Simulation summary

Mn3GaN [Pm-3m], +1.8% shear strain between [110] and [001] | MACE-MPA-0 (machine-learned potential) | elastic strain energy 0.894 meV atom⁻¹ | tangential stress 1.449 GPa
AgMo [Cmmm] | PBE | atomic volume 16.4 Å3/atom
Hf2VN3 [P21/m] | TPSS (remark: doubtful: it includes the strain energy of another functional's geometry) | formation energy from the elements -1.56 eV per atom
Rb4NCl [C2/m], (001)-plane biaxial strain: -2.4% | PBEsol | elastic strain energy 1.763 meV atom⁻¹ | avg. in-plane stress (+ = tension) -0.250 GPa
AgNiSi2O6 [C2/c] | r2SCAN | net magnetic moment μ 0.00 μ_B/atom
Ge5SeTe4 [R3m] | PET-OMAD-S (machine-learned potential) (remark: without LO-TO splitting) | ω_max(Γ) 213 cm^-1
Lu2MgO4 [I4/mmm], pressure: 1.5 GPa | PBE | calculated lowest direct bandgap 3.315 eV
PbSi5N8 [Pm] | PBEsol | ρ 4.783 g/cc | average nearest-neighbor distance 1.764 Å | lattice constant a 7.666 Å | cell length b 2.998 Å | lattice constant c 7.877 Å | lattice angle β of the conventional cell 118.2 °
Na3RbF4 [Pm-3m] | PBE | highest Gamma-point phonon wavenumber of the calculated cell 384.9 cm^-1 | total energy with respect to the Cmmm-ordered phase 59.50 meV atom⁻¹
CsCl-type ZnY | PBEsol | lattice constant a 3.520 Å | ρ 5.875 g/cc | average nearest-neighbor distance 3.048 Å [expt.: a = 3.577 Å]
InBi [F-43m] | LDA | arithmetic mean of the Voigt and Reuss shear moduli 15.40 GPa | aggregate Young's modulus Y (VRH) 40.92 GPa | total-energy difference E − E_P4/nmm 44.86 meV atom⁻¹ | Hill-averaged Poisson ratio 0.329 | polycrystalline longitudinal sound velocity 2.890 km/s | polycrystalline shear wave velocity 1.459 km/s
ZnSnO2 [P4mm] | HSE03 | calculated lowest direct bandgap 2.470 eV
TiPdSi2 [Pmn21] | PBE | maximum first-shell bond length around titanium 3.355 Å
ZrCuTeO6 [P42nm] | PBEsol | atomic volume 11.7 Å3/atom
Sb3AgSn [Cm] | PBE | formation energy from the elements 0.20 eV per atom
In2SeS, sheet, under an in-plane biaxial strain of -1.2% | PBEsol | calculated band-gap energy 1.90 eV